Simulation summary

Q: What does DFT (PBEsol) give for Ba4 Bi1 O1 P1 in I4mm?
A: The atomic volume is 33.8 A^3/atom.

Task: estimate the AM05 result for Nb1 Si1 Ta2 in Ama2.
Answer: atomic volume 16.2 A^3/atom

Q: What does DFT-LDA give for CaLaPdCu in F-43m?
A: The atomic volume is 21.5 A^3/atom.

Q: What does r2SCAN meta-GGA give for Au3 Cs1 Se2 in P3̄m1?
A: The atomic volume is 31.5 A^3/atom.
In experiments on it, the volume is 29.64 Å³/atom (diffraction).